Compound & Space group & Case & Theory & Result & measured \\
\hline
SnGe4C & I-4m2 & - & r²SCAN & ρ_calc 5.652 g/cc; mean distance to the closest neighbouring atom 2.324 Å; unit cell dimension a 3.846 Å; cell parameter along the c axis 16.73 Å; C-site bond length averaged over the 4 nearest neighbours 2.188 Å & - \\
B2AsN & P-4m2 & - & HSEsol & theoretical bandgap energy 0.6 eV & - \\
GaAl2N3 & P3m1 & - & GGA-PBE & theoretical bandgap energy 2.8 eV & GaAl2N3 (alloy, P63mc): band gap = 4.87 eV (film, optical transmittance and reflectance) \\
orthorhombic osmium diboride & - & - & GGA-PBE & volume per atom 9 Å³/atom & volume = 9.18 Å³/atom (diffraction) \\
Al2BP3 & I-4m2 & uniaxially strained by +1% along [100], zero transverse strain & optB86b-vdW & mh* (harmonic average over directions) 0.343 m0 & - \\
NiAs-type PtSn & - & - & r²SCAN & volume per atom 20 Å³/atom & volume = 19.78 Å³/atom (diffraction) \\
AgCuSn2 & P3m1 & - & GGA-PBE & theoretical bandgap energy 0.0 eV & - \\
cubic boron phosphide & - & - & PET-OMAD-S (machine-learned potential) & volume per atom 12 Å³/atom & volume = 11.77 Å³/atom (diffraction) \\